First-principles data

crystal	symmetry	system	method	remark	result	experiment
Li₈WSe₃O₁₆	P2	-	HSE06	-	E_onset (α = 10 μm⁻¹) 5.012 eV; reflectance at 589 nm 8.773 %; index of refraction at 589 nm 1.842; extinction coefficient κ (λ = 589 nm) 0.000; index of refraction at 193 nm 1.983; extinction coefficient κ (λ = 193 nm) 0.505	-
SrSbAsO₆	P312	-	SevenNet-l3i5 (machine-learned potential)	-	bulk modulus B0 97 GPa	-
CH3N3O2Se	P-1	+0.8% biaxial strain in the (010) plane	rVV10	-	volume 11.9 Å3/atom	-
SrLiSb	P6₃/mmc	-	WC	-	c13 20.83 GPa; c33 50.95 GPa; c44 33.14 GPa; Poisson's ratio (Voigt–Reuss–Hill average) 0.174; speed of sound (longitudinal, polycrystalline) 4.213 km/s; polycrystalline transverse sound velocity 2.647 km/s	-
MgPo	F4̄3m	-	PBEsol+SOC	-	direction-averaged hole mass mh (harmonic mean) 0.074 mₑ	-
Zr₃Se₂Te₄	P3̄m1	-	LDA	-	volume 26.8 Å3/atom	-
CoNi₂In₃	P3̄m1	-	r²SCAN	doubtful	orbital part of the moment on the most strongly magnetic element 0.070 Bohr magnetons	-
Ta₄Co₃Ir₃Al₆	Fmm2	ordered, space group Fmm2, 50% unlike pairs	r²SCAN	-	theoretical density 11.69 g/cc; ⟨dNN⟩ 2.672 Å; a 7.625 Å; lattice constant b 7.729 Å; length of lattice vector c 15.81 Å	-
MgGeTe₂	P4/mmm	-	vdW-DF-cx	-	formation enthalpy -0.52 eV/atom	-
Hf₈NiCu₃	P4/mmm	-	TM	-	calculated band gap Eg 0.00 eV	-
TiCr₅Al₂	P4̄m2	-	revTPSS	-	density of states within about 0.2 eV of the Fermi energy 0.746 states/eV per atom	-
NdVO₃	Pm3̄m	-	v2-sregTM	-	density of states within about 0.2 eV of the Fermi energy 1.452 states/eV per atom; electron spin polarization in an energy window around EF 91.20 %	-
In₂B₃AsSb₄	R3m	-	PET-OMat-S (machine-learned potential)	-	volume 23.3 Å3/atom	-
LaYScGaC	Pmmm	-	GGA-PBEsol	-	density of states within about 0.4 eV of the Fermi energy 0.563 states/eV per atom	-
WS₃	P4̄2₁m	-	GGA-PBEsol	-	formation enthalpy -0.03 eV/atom	-
ZrB₁₂	Fm3̄m	(001) biaxial strain, ε = +2%	r²SCAN	-	volume 8.0 Å3/atom	unstrained ZrB12 (Fm-3m): volume = 7.81 Å³/atom (140 K, diffraction)